Benchmark for HgO2 (Pbca)

### Volume
| source | value | notes |
|---|---|---|
| r2SCAN+D4 | 14.81 Å³/atom | calculated |
| HSE | 15.92 Å³/atom | calculated |
| r2SCAN+rVV10 | 14.52 Å³/atom | calculated |
| experiment | 14.62 Å³/atom | diffraction |